Computed values

Within PET-OMat-S (machine-learned potential), Sn2CGe in Pmn21 (at 1 GPa) is found to have a cell volume per atom of 22.0 Å^3/atom.
Within GFN1-xTB (tight binding), GeSi4C4Sn in P3m1 is found to have a cell volume per atom of 13.6 Å^3/atom.
Experimentally, unstrained SrVO3 (Pm-3m) has a volume of 11.32 Å³/atom (diffraction). cubic SrVO3 in Pm-3m (-0.5% biaxial strain in the (111) plane) was studied in PBEsol, where its cell volume per atom equals 11.0 Å^3/atom.
Ga4PAs3 in Cm was studied in LDA, where its cell volume per atom equals 21.7 Å^3/atom.